CuIn3P2S2 (space group P-4m2, no. 115) by TM -> formation energy -0.30 eV per atom
KAuC2 (space group P42/mmc, no. 131), (001)-plane biaxial strain: +1.2% by DFT (PBEsol) (remark: without LO-TO splitting) -> highest zone-center phonon frequency 1963 cm⁻¹ [measured: unstrained KAuC2 (P4/mmm): highest zone-centre phonon 1997 cm⁻¹ (powder, Raman)]